NaP2BiSe6 in P21, #4, (001) in-plane biaxial strain of +0.5% | HSE06@PBE | computed E_gap: 2.46 eV
Ca2SiN2Cl2 in C2/m, #12, at p = 2 GPa | HSE06@PBE | computed E_gap: 4.11 eV
PbTiO3 in Amm2 | GW (G₀W₀@PBE) | computed E_gap: 3.94 eV
AlB2-type ZrB2 in P6/mmm | PBE+SOC | computed E_gap: 0.00 eV
CdZn3SSe3 in R3m, #160 | GW (G₀W₀@PBEsol) | computed E_gap: 1.98 eV
InGa2SbBi2 in P3m1, #156 | r2SCAN+D3(BJ) | computed E_gap: 0.00 eV
10H-SiC in P3m1, +2% uniaxial strain along [1-100] | r2SCAN | computed E_gap: 2.24 eV; vs experiment: unstrained SiC (4H polytype, P63mc): band gap 3.26 eV
Ca2Br3Cl in Pm, +2.4% uniaxial strain along [001], other dimensions held | revTPSS | computed E_gap: 4.85 eV
Cd2Sb2Te5 in P-3m1, #164 | rev-vdW-DF2 | computed E_gap: 0.00 eV
GaAlAs2 in P3m1, #156, in the GaAlP2 lattice | r2SCAN+D3(BJ) | computed E_gap: 1.61 eV
Li2TaSbO6 in R3, #146 | RPBE | computed E_gap: 3.17 eV
wurtzite GaAs in P63mc | HSE06 | computed E_gap: 0.78 eV; vs experiment: GaAs (F-43m): band gap 1.42 eV (300 K, bulk)